LDA predicts that GeSSe (space group P3m1) (remark: doubtful: it includes the strain energy of another functional's geometry) has a formation energy of -0.24 eV/atom.
MACE-MPA-0 (machine-learned potential) gives AuCuIn₄ (space group I422) a lowest optical phonon at the zone centre (negative if imaginary) of 43.25 cm⁻¹.
PBE0@PBE gives Cs₂NaAlCl₆ (space group Fm-3m) (-3% biaxial strain in the (001) plane) a theoretical band gap of 6.40 eV.
LDA gives SnGe4STe4 (space group R3m) a hole mass (harmonic mean over directions) of 0.298 m_e.
PBE predicts that ZrWMo₂N₄ (space group P2/m) (+1.5% uniaxial strain along [010]) has a density of states within about 0.2 eV of the Fermi level of 0.460 states/eV per atom.
PBEsol gives HgBe₅Te₆ (space group Cm) a transverse speed of sound in a polycrystal of 2.384 km/s and an elastic Debye temperature of 273.9 K.
PBEsol+U predicts that BaZnOS (space group Cmcm) (-2% uniaxial strain along [100]) has a volume of 18.8 Å³/atom. Experiment gives unstrained BaZnOS (Cmcm) a volume of 19.47 Å³/atom (240 K, diffraction).
r²SCAN predicts that ScBN₂ (space group P3m1) has a volume of 10.2 Å³/atom.